When ScTaIn$_{2}$As$_{2}$ in F222 is calculated with PBEsol, the cell volume per atom is 19 Å³/atom.
When Ag in Fm-3m is calculated with SCC-DFTB (tight binding), the cell volume per atom is 19 Å³/atom. In experiments on it, the volume is 17.05 Å³/atom (293 K, diffraction).
We ran LDA on In$_{2}$PAs in P$\bar{4}$m2 (+1.5% uniaxial strain along [001]) and found that its cell volume per atom is 27 Å³/atom.
We ran PET-MAD-S 1.6+D3(BJ) (machine-learned potential) on 3R-MoS2 in R3m (-1% biaxial strain in the (0001) plane) and found that its cell volume per atom is 17 Å³/atom. As measured, unstrained MoS2 (R3m) has a volume of 17.68 Å³/atom (diffraction).
When HfGeO4 in R-3m is calculated with PBEsol, the cell volume per atom is 10 Å³/atom. In the lab, HfGeO4 (I41/a) shows a volume of 10.34 Å³/atom (diffraction).
When 2H-gallium(III) antimonide (at 0.5 GPa) is calculated with MACE-MPA-0 (machine-learned potential), the cell volume per atom is 29 Å³/atom.
When La3Ti2N3O4 in I-4m2 (+1% uniaxial strain along [110]) is calculated with MACE-MPA-0 (machine-learned potential), the cell volume per atom is 14 Å³/atom.
We ran AM05 on wurtzite aluminium nitride (-0.8% biaxial strain in the (0001) plane) and found that its cell volume per atom is 10 Å³/atom. Measurements on unstrained AlN (P63mc) find a volume of 10.43 Å³/atom (diffraction).
When SnReTe$_{4}$ in P2/m is calculated with r2SCAN, the cell volume per atom is 29 Å³/atom.
When L12 Nb$_{3}$Si is calculated with SevenNet-l3i5 (machine-learned potential), the cell volume per atom is 17 Å³/atom. Experiment gives it a volume of 18.79 Å³/atom (diffraction).
We ran MACE-MPA-0 (machine-learned potential) on YScSi$_{2}$O$_{7}$ in C2/m (C2 order with 67% unlike pairs) and found that its cell volume per atom is 13 Å³/atom.
When LaIr$_{3}$ in R$\bar{3}$m (at 16 GPa) is calculated with r2SCAN, the cell volume per atom is 17 Å³/atom.
When Mg2AsBr in P3m1 is calculated with PBE+D3(BJ), the cell volume per atom is 26 Å³/atom.
When HfZr5Au2Ag in Fmm2 (+4.5% biaxial strain in the (001) plane) is calculated with PBEsol, the cell volume per atom is 21 Å³/atom.
When B2 PtAl in Pm-3m is calculated with PET-OMat-S (machine-learned potential), the cell volume per atom is 15 Å³/atom.
When RuPt3Ni4Si8 in Pm is calculated with PET-OMat-S (machine-learned potential), the cell volume per atom is 14 Å³/atom.
We ran vdW-DF-C09 on SnReS2Se2 in P3m1 and found that its cell volume per atom is 21 Å³/atom.
We ran vdW-DF2 on MgPbSe$_{2}$ in P3m1 and found that its cell volume per atom is 35 Å³/atom.
We ran PBE on Ru$_{4}$Co in R$\bar{3}$m (-2.4% biaxial strain in the (0001) plane) and found that its cell volume per atom is 13 Å³/atom.
We ran MACE-MPA-0 (machine-learned potential) on H$_{2}$InTiO$_{4}$ in Pm and found that its cell volume per atom is 10 Å³/atom.
When GeSnO$_{2}$ in Pma2 is calculated with rev-vdW-DF2, the cell volume per atom is 17 Å³/atom.
When In5P3As2 in R3m is calculated with PBEsol, the cell volume per atom is 27 Å³/atom.
When Mo$_{2}$SSe$_{3}$ in P3m1 (+3.6% uniaxial strain along [0001]) is calculated with PBE+D3(BJ), the cell volume per atom is 20 Å³/atom.
When Ti2TaNbCo8 in R3m (at 7.5 GPa) is calculated with PBEsol, the cell volume per atom is 12 Å³/atom.
We ran PBEsol on InMnO3 in P63/mmc (-1.6% biaxial strain in the (0001) plane) (remark: not the ground state) and found that its cell volume per atom is 11 Å³/atom.
We ran rev-vdW-DF2 on SnNbTe$_{4}$ in P$\bar{6}$m2 (at 4 GPa) and found that its cell volume per atom is 26 Å³/atom.
We ran PBE on NbWO4 in Cmmm (at 4 GPa) and found that its cell volume per atom is 11 Å³/atom.
We ran SevenNet-0 (machine-learned potential) on Pb$_{2}$NbZrO$_{6}$ in P4/mmm and found that its cell volume per atom is 14 Å³/atom.
When Pb2ZrTiO6 in Pmm2 (+3% biaxial strain in the (001) plane) is calculated with PBEsol, the cell volume per atom is 14 Å³/atom.
When TaW$_{7}$ in Cmmm is calculated with PBEsol, the cell volume per atom is 16 Å³/atom.
When Ga$_{4}$AlAsPSb$_{3}$ in Cm (+3% uniaxial strain along [001]) is calculated with PET-MAD-S 1.6+D3(BJ) (machine-learned potential), the cell volume per atom is 26 Å³/atom.
We ran PBE on hexagonal indium(III) nitride and found that its cell volume per atom is 16 Å³/atom. In the lab, it shows a volume of 15.39 Å³/atom (diffraction).